Computed values

crystal	symmetry	case	theory	remark	result	measured
CaLa<sub>2</sub>O<sub>4</sub>	Cmcm	-	DFT-HSE06	-	D<sub>calc</sub> 5.465 g/cm^3; average nearest-neighbor distance ⟨d<sub>NN</sub>⟩ 2.380 angstrom; cell length a 3.488 angstrom; b-axis length 11.72 angstrom; lattice parameter c 11.35 angstrom; average of the 2 shortest interatomic distances from the Ca site 2.317 angstrom	-
Au<sub>2</sub>GaMg	P6<sub>3</sub>/mmc	+1.5% biaxial strain in the (11-20) plane	WC	-	density of states within about 0.2 eV of the Fermi energy 0.217 states/eV per atom; energy relative to the unstrained structure 3.610 meV/atom; mean in-plane stress σ<sub>∥</sub> (positive = tensile) 2.191 GPa	-
mercury(I) iodide	I4/mmm	at 1 GPa	DFT (LDA)	-	calculated minimum direct band gap 1.847 eV	-
Co<sub>5</sub>FeZn<sub>2</sub>	I4/mmm	-	MACE-MPA-0 (machine-learned potential)	without LO-TO splitting	ω<sub>max</sub>(Γ) 250 cm-1	-
Sc<sub>4</sub>SnTe<sub>3</sub>	Pm-3m	on the lattice of Sc4GeTe3	GAM	-	compression modulus 65 GPa	-
CoGeMn	Pnma	+1.12% shear strain between [100] and [001]	DFT-r2SCAN	-	density of states within about 0.4 eV of the Fermi energy 0.353 states/eV per atom; DOS spin polarization near E<sub>F</sub> -8.99 %; largest local spin magnetic moment μ<sub>spin</sub> 3.440 μB	unstrained CoGeMn (Pnma): ordered moment 3.54 μB (for Mn, 1.2 K, neutron powder diffraction)
Mn2Mo3Pt2Ni3	P4/mmm	+2% biaxial strain in the (110) plane	vdW-DF-cx	-	density of states within about 0.2 eV of the Fermi energy 0.894 states/eV per atom; DOS spin polarization near E<sub>F</sub> -6.67 %; largest local spin magnetic moment μ<sub>spin</sub> 3.263 μB	-
carbon dioxide	Cmce	-	r2SCAN+rVV10	doubtful	cell volume per atom 13.5 Å³ per atom	CO2 (Pa-3): volume 14.82 Å³/atom (150 K, diffraction)
BeHgSe<sub>4</sub>Zn<sub>2</sub>	R3m	-	DFT-PBEsol	-	second-order elastic constant C<sub>13</sub> 41.46 GPa; second-order elastic constant C<sub>33</sub> 126.9 GPa; second-order elastic constant C<sub>44</sub> 22.01 GPa; isotropic Poisson ratio (VRH) 0.323; longitudinal wave speed c<sub>L</sub> in a polycrystal 3.978 km/s; polycrystalline transverse sound velocity 2.036 km/s	-
Ga2O3	Pbcn	-	DFT-r2SCAN	-	calculated minimum direct band gap 3.320 eV	Ga2O3 (β, C2/m): smallest direct gap 4.9 eV (ARPES)
La2Rh4CoBi3	P-4m2	-	DFT-HSE06	doubtful	DOS spin polarization near E<sub>F</sub> 15.32 %	-
silver copper sulfide	Pnma	-	DFT-PBEsol	-	cell volume per atom 17.0 Å³ per atom	AgCuS (Pmc21): volume 17.63 Å³/atom (120 K, diffraction)